Be (space group P6$_3$/mmc)
functional: MS2
lattice constant a: 2.260 Å
lattice constant c: 3.547 Å
observed: a = 2.27, c = 3.59 Å (hexagonal)

MnBr$_2$ (space group P$\bar{3}$m1)
functional: revPBE
remark: it relaxed far from the starting structure
spin moment of Mn: 4.45 μB
observed: ordered moment 5 μB (CdI2 type, for Mn)

ordered GaSn$_{0.5}$Ge$_{0.5}$S$_3$ (space group Fdd2)
functional: rev-vdW-DF2
volume: 23.8 Å³ per atom
observed: volume 23.79 Å³/atom (298 K, diffraction)

Ba$_2$Cu$_3$O$_4$Cl$_2$ (space group I4/mmm)
functional: MS2
net magnetic moment: 0.09 μB per atom

rocksalt CaO
functional: BLYP
volume: 14.4 Å³ per atom
observed: volume 13.97 Å³/atom (293 K, diffraction)

dhcp La
functional: BEEF-vdW
elastic constant C33: 53.5 GPa
elastic constant C44: 14.0 GPa
elastic constant C66: 14.7 GPa

half-Heusler YNiSb
functional: DFT (PBEsol)
formation energy: -0.95 eV per atom

RbPb$_2$Cl$_5$ (space group P2$_1$/c)
functional: optB86b-vdW
lattice constant a: 8.987 Å
lattice constant b: 7.952 Å
lattice constant c: 12.490 Å
cell angle β: 90.19 degrees

α-Ta2C (space group P-3m1)
functional: vdW-DF-cx
lattice constant a: 3.099 Å
lattice constant c: 4.927 Å
observed: a = 3.103, c = 4.938 Å (β, hexagonal)

KYbW2O8 (space group C2/c)
functional: r2SCAN+rVV10
lattice constant a: 10.549 Å
lattice constant b: 10.220 Å
lattice constant c: 7.455 Å
cell angle β: 130.61 degrees

Li$_3$NiCoMnO$_6$ (space group C2)
functional: PBE0
formation energy: -1.83 eV per atom

Ca(OH)2 (space group P-3m1)
functional: LAK
remark: without LO-TO splitting
highest zone-center phonon frequency: 3807 cm⁻¹
observed: highest zone-centre phonon 3620 cm⁻¹ (Raman spectroscopy)